{"compound": "Cu₂O", "space_group": "Pn3̄m", "system": "+1.5% biaxial strain in the (111) plane", "method": "SCAN+rVV10", "volume [Å3/atom]": 12.7, "experimental value": "unstrained Cu2O (Pn-3m): volume 12.97 Å³/atom (diffraction)"}
{"compound": "KC₂S₂", "space_group": "I4/mmm", "method": "optB88-vdW", "volume [Å3/atom]": 23.5}
{"compound": "SrGe₂I₆", "space_group": "C2/m", "method": "vdW-DF-C09", "volume [Å3/atom]": 36.6}
{"compound": "Ti₄Pt₄Sn₃Si", "space_group": "P4̄3m", "method": "TM", "volume [Å3/atom]": 18.8}